First-principles data

crystal; space group; case; method; remark; result; expt.
ordered CuIn0.5Ga0.5O2; P2/m, no. 10; -; LDA; -; "G_Hill 50.18 GPa; Young's modulus (Voigt–Reuss–Hill average) 137.0 GPa; polycrystalline Poisson's ratio ν (Hill average) 0.365; longitudinal sound velocity vl (polycrystalline) 6.012 km/s; polycrystalline transverse sound velocity 2.773 km/s"; -
Mo2VTiO6; R3, no. 146; +1.2% (0001) biaxial strain; LDA; doubtful; "electronic DOS in a window of about ±0.2 eV centered on the Fermi energy 0.634 states/eV per atom; spin polarisation near the Fermi level -29.73 %; highest spin magnetic moment among all atomic sites 1.083 μB"; -
WSnZn2Mg2O8; C2/m, no. 12; -; LDA; -; electronic DOS in a window of about ±0.4 eV centered on the Fermi energy 0.296 states/eV per atom; -
rhombohedral bismuth selenide; -; uniaxially strained by +1.2% along [11-20]; r2SCAN+D3(BJ); without LO-TO splitting; highest Γ-point phonon frequency 182 cm^-1; unstrained Bi2Se3 (rhombohedral tetradymite, R-3m): highest zone-centre phonon 178.2 cm⁻¹ (single crystal, 10 K, Raman scattering)